At the optB88-vdW level, orthorhombic Al3RhRu2 in Cmmm, No. 65 shows a lowest q = 0 optical phonon frequency ν_opt (minus sign if imaginary) of 122.9 cm⁻¹. At the PBEsol level, tetragonal AlTa2W in P4_2/mmc, No. 131 (remark: doubtful: the cell is unstable against strain in DFT) shows an elastic constant C11 of 364.7 GPa, an elastic constant C12 of 130.2 GPa, an elastic constant C13 of 135.7 GPa, an elastic constant C33 of 388.1 GPa and an elastic constant C44 of 56.97 GPa. At the r²SCAN level, rhombohedral B2NP in R3m, No. 160 (+1.5% biaxial strain in the (0001) plane) shows a lowest q = 0 optical phonon frequency ν_opt (minus sign if imaginary) of 199.8 cm⁻¹. According to M06-HF, trigonal GaSiCN in P3m1, No. 156 has a calculated smallest direct gap of 10.19 eV. At the HSE06 level, orthorhombic MoTa8W3 in Immm, No. 71 shows a lowest q = 0 optical phonon frequency ν_opt (minus sign if imaginary) of 99.93 cm⁻¹. According to r²SCAN, orthorhombic ScCa2Se3 in Immm, No. 71 (on the lattice of Ca2LaSe3) has a calculated electronic band gap of 0.0 eV. At the HISS level, tetragonal Si5C3Ge2 in I-4m2, No. 119 (+1.6% biaxial strain in the (001) plane) shows an average in-plane normal stress (+ tensile, − compressive) of 4.784 GPa. According to r²SCAN, triclinic PbSnGe2Si2 in P-1, No. 2 has a maximum phonon frequency at Γ (simulation cell) of 417.2 cm⁻¹ and a formation energy referenced to the C2/m phases of SnGeSi and PbGeSi of 5.987 meV/atom. At the r²SCAN level, tetragonal Sc4CS3 in I4/mmm, No. 139 shows an intrinsic resistivity at 300 K of 35 micro-ohm cm. At the Stillinger-Weber (force field) level, hexagonal CdS (cadmium(II) sulfide) in P6_3mc, No. 186 (at 3 GPa) shows an average volume per atom of 24 Å³ per atom. In the lab, CdS (F-43m) at ambient pressure shows a volume of 24.81 Å³/atom (diffraction). According to LDA, monoclinic Pb2SrTl2Se4 in C2/m, No. 12 has a calculated smallest direct gap of 0.973 eV. At the rev-vdW-DF2 level, tetragonal GaPt5P in P4/mmm, No. 123 (-4.5% uniaxial strain along [110], other dimensions held) shows a calculated electronic band gap of 0.0 eV. According to HSE06+D3(BJ), 1T-vanadium(IV) selenide has an average volume per atom of 19 Å³ per atom. At the r²SCAN+rVV10 level, FeZn5 in R32 (remark: not the ground state) shows a near-Fermi-level density of states (DOS, window half-width ≈ 0.2 eV) of 0.393 states/eV per atom, a spin polarization near the Fermi level of -44.46 % and a highest spin moment of any atom of 2.720 μ_B. According to QSGW, rutile stannic oxide in P4_2/mnm, No. 136 (+1.2% uniaxial strain along [001]) has a calculated smallest direct gap of 3.814 eV. Measurements on unstrained SnO2 (P42/mnm) find a band gap of 3.5 eV (approximate). According to PBEsol, orthorhombic V2W2CN3 in Cmmm, No. 65 has a near-Fermi-level density of states (DOS, window half-width ≈ 0.2 eV) of 0.694 states/eV per atom, a VRH shear modulus G of 121.6 GPa, a Young's modulus E in the Hill approximation of 327.4 GPa, a Poisson's ratio (Voigt–Reuss–Hill average) of 0.346, a longitudinal wave speed c_L in a polycrystal of 6.682 km/s and a transverse elastic wave velocity in the polycrystal of 3.243 km/s. At the r²SCAN level, orthorhombic AuAgSr2AsPO8 in Amm2, No. 38 shows an Au–neighbour distance averaged over the 2 closest atoms of 2.139 Å. According to PBEsol, tetragonal ULi3O4 in I4/mmm, No. 139 has an average volume per atom of 10 Å³ per atom. At the PBEsol level, tetragonal AlCuRuPt in P4_2/mmc, No. 131 (on the lattice of PtAgCuAl) shows an intrinsic resistivity at 300 K of 51 micro-ohm cm. At the r²SCAN+rVV10 level, tetragonal CrCu2S4 in P-42m, No. 111 (-2% biaxial strain in the (001) plane) shows an a-axis length of 5.103 Å, a lattice parameter c of 5.180 Å, a mass per unit volume of 3.784 g/cm^3, a mean nearest-neighbor separation of 2.154 Å, a distance from chromium to the closest atom in its first coordination shell of 2.124 Å and a maximum first-shell bond length around chromium of 2.124 Å. At the r²SCAN level, tetragonal Al2GaP3 in I-4m2, No. 119 (-2% biaxial strain in the (001) plane) shows an average volume per atom of 20 Å³ per atom. According to r²SCAN, rhombohedral Hf3N4 (trihafnium tetranitride) in R-3m, No. 166 has an average volume per atom of 12 Å³ per atom. When Hf3N4 (I-43d) is measured, the volume is 10.75 Å³/atom (diffraction). At the vdW-DF2 level, sudovikovite (platinum(IV) selenide) shows a lowest q = 0 optical phonon frequency ν_opt (minus sign if imaginary) of 138.4 cm⁻¹. At the r²SCAN level, hcp Mg in P63/mmc shows an a-axis length of 3.192 Å, a lattice parameter c of 5.112 Å, a mass per unit volume of 1.790 g/cm^3, a mean nearest-neighbor separation of 3.151 Å, a distance from magnesium to the closest atom in its first coordination shell of 3.151 Å and a maximum first-shell bond length around magnesium of 3.192 Å. In the lab, it shows a = 3.209, c = 5.211 Å (hcp) and a density of 1.74 g/cm³ (HCP, 298 K).